First-principles data

formula	symmetry	system	theory	remark	top zone-centre optical mode [1/cm]	measured
Ge3Si2C	P3m1	-	SevenNet-0 (machine-learned potential)	without LO-TO splitting	677	-
ZnTlAlSe3Te	P1	(001) biaxial strain, ε = -1.5%	B3LYP	without LO-TO splitting	344	-
SrIr3Ga2	P6/mmm	-	r2SCAN	without LO-TO splitting	268	-
Sr2Mg3O5	Immm	-	PET-OMat-S (machine-learned potential)	without LO-TO splitting	578	-
ScZnPO	R-3m	-	PBEsol	without LO-TO splitting	524	-
Na2CdCl2Br2	I4/mmm	-	HSE06	without LO-TO splitting	251	-
LaPt3Al2	P6/mmm	+4.5% shear, axes [0001] and [11-20]	PBEsol	without LO-TO splitting	384	-
ordered Mg0.75Zn0.25S	R-3m	-	PBEsol	without LO-TO splitting	387	-
RhAl3	P4/nmm	-	PET-OMat-S (machine-learned potential)	without LO-TO splitting	360	-
Hf2AlSi2	Immm	(010) biaxial strain, ε = +1.6%	r2SCAN	without LO-TO splitting	456	-
Mg3Nd	Fm-3m	-	SOGGA	without LO-TO splitting	232	-
Cs2ZnSnCl6	Fm-3m	-	PBEsol	without LO-TO splitting	271	-
NbW3	Immm	at 6 GPa	SevenNet-0 (machine-learned potential)	without LO-TO splitting	196	-
ordered Ba0.8Sr0.2O	I4/m	-	r2SCAN	without LO-TO splitting	309	-
orthorhombic barium disilicide	Pnma	-	r2SCAN	without LO-TO splitting	506	BaSi2 (orthorhombic, Pnma): highest zone-centre phonon = 486 cm⁻¹ (film, Raman microscopy)
Cu2ZnSnS3Se	P1	uniaxial ε_[010] = +2%, ε_⊥ = 0	r2SCAN	without LO-TO splitting	323	-
ordered Hg0.75Zn0.25S	R3m	-	PBEsol+D3(BJ)	without LO-TO splitting	338	-
CrSeTe	P3m1	-	r2SCAN+rVV10	without LO-TO splitting	257	-
CV2	P-3m1	-	PET-MAD-S 1.6 (machine-learned potential)	without LO-TO splitting	694	-
Cd3HgS2Se2	R3m	+3% biaxial strain in the (10-10) plane, other dimensions held	Stillinger-Weber (force field)	without LO-TO splitting	341	-
B3N2P	I-4m2	+4.5% [100] uniaxial strain	PBEsol	without LO-TO splitting	1006	-
NbCo2	Immm	-	PET-OMat-S (machine-learned potential)	without LO-TO splitting	221	-
In2Al2N3As	Pm	(001) biaxial strain, ε = -2%	PBEsol	without LO-TO splitting	659	-
NbCoSi2	P4/nmm	-	HSE12s	without LO-TO splitting	440	-